Computed values

Task: estimate the PBE result for Ag1 Ru2 Ta1 (No. 225) (at 20 GPa).
Answer: V/N 14.6 Å³ per atom

Q: What does LDA give for WSn2ReS8 (P3m1)?
A: The V/N is 18.9 Å³ per atom.

Q: What does CHGNet 0.3.0 (machine-learned potential) give for Hf1 O5 W1 (No. 107)?
A: The V/N is 19.5 Å³ per atom.

Q: What does PET-OMAD-S (machine-learned potential) give for Ca1 N1 P1 Zr1 (No. 160)?
A: The V/N is 16.4 Å³ per atom.

Q: What does PBEsol give for lithium auride (LiAu) (No. 166)?
A: The V/N is 15.2 Å³ per atom.

Task: estimate the GFN1-xTB (tight binding) result for Ge1 Si1 (No. 164).
Answer: V/N 23.1 Å³ per atom

Q: What does PBE give for Ge6 S1 Se5 (No. 12)?
A: The V/N is 22.3 Å³ per atom.

Task: estimate the PBEsol result for As1 Ga1 In1 P1 (No. 25).
Answer: V/N 24.0 Å³ per atom

Q: What does vdW-DF-C09 give for In3GaN2As2 (R3m)?
A: The V/N is 20.7 Å³ per atom.

Task: estimate the PET-OMat-S (machine-learned potential) result for Hf1 N2 V1 (No. 44).
Answer: V/N 10.3 Å³ per atom

Task: estimate the PBEsol result for Mo3Ir (Pm-3n) (+1.5% biaxial strain in the (110) plane).
Answer: V/N 15.3 Å³ per atom

Task: estimate the MS2 result for NiO (Fm-3m) (remark: not the ground state; doubtful).
Answer: V/N 9.2 Å³ per atom
When it is measured, the volume is 9.12 Å³/atom (diffraction).

Q: What does MACE-MPA-0 (machine-learned potential) give for Co1 Ru3 (No. 187)?
A: The V/N is 13.3 Å³ per atom.

Task: estimate the PBE result for Ag2 Cu3 Pd1 Sn2 (No. 6).
Answer: V/N 16.6 Å³ per atom

Task: estimate the GFN1-xTB (tight binding) result for C1 Ge3 Si3 Sn1 (No. 25) ((001) plane strained biaxially by -1.2%).
Answer: V/N 19.8 Å³ per atom

Task: estimate the PBEsol result for C1 N2 Ta3 (No. 38) (+2.25% strain applied along the [010] axis).
Answer: V/N 11.6 Å³ per atom

Task: estimate the r²SCAN result for chalcopyrite ZnSnAs2 (I-42d).
Answer: V/N 25.3 Å³ per atom
In the lab, it shows a volume of 25.04 Å³/atom (diffraction).

Q: What does PBEsol give for Hf1 O8 Ti1 Zr2 (No. 6) ((001) plane strained biaxially by +3%)?
A: The V/N is 19.9 Å³ per atom.

Q: What does r²SCAN give for Ge2 Si1 Sn1 (No. 156) (-1.2% strain applied along the [112̄0] axis)?
A: The V/N is 24.8 Å³ per atom.

Q: What does PBEsol give for La2NiTi3O10 (I-4m2) (+1.5% biaxial strain in the (110) plane)?
A: The V/N is 11.8 Å³ per atom.

Task: estimate the SevenNet-l3i5+D3(BJ) (machine-learned potential) result for F3 La2 N3 Y2 (No. 6).
Answer: V/N 16.0 Å³ per atom

Q: What does PET-OMat-S (machine-learned potential) give for MgAg3 (P63/mmc)?
A: The V/N is 18.0 Å³ per atom.
Experimentally, MgAg3 (Pm-3m) has a volume of 17.34 Å³/atom (diffraction).

Q: What does rigid-ion Morse (force field) give for O4 Si1 Sn1 (No. 65) (-1% strain applied along the [001] axis)?
A: The V/N is 10.0 Å³ per atom.

Q: What does PET-MAD-S 1.6 (machine-learned potential) give for Si6 Ta1 Ti1 V1 (No. 3) ((100) plane strained biaxially by +1%)?
A: The V/N is 13.7 Å³ per atom.